Rb$_2$Li$_2$ZrSe$_4$ [C222, no. 21] by PBEsol (remark: without LO-TO splitting) -> ω$_{max}$(Γ) 424 cm^-1
C3I3N3 [R-3c] by SevenNet-0+D3(BJ) (machine-learned potential) (remark: without LO-TO splitting) -> ω$_{max}$(Γ) 1394 cm^-1 [measured: C3I3N3 (R3m): highest zone-centre phonon 2172 cm⁻¹ (78 K, Raman)]
C$_4$H$_{12}$P$_{10}$S$_8$ [P$\bar{1}$, no. 2], external pressure of 2 GPa by rVV10 (remark: without LO-TO splitting) -> ω$_{max}$(Γ) 2618 cm^-1
HfW$_3$N$_2$ [P4mm, no. 99] by HSE06 (remark: without LO-TO splitting) -> ω$_{max}$(Γ) 649 cm^-1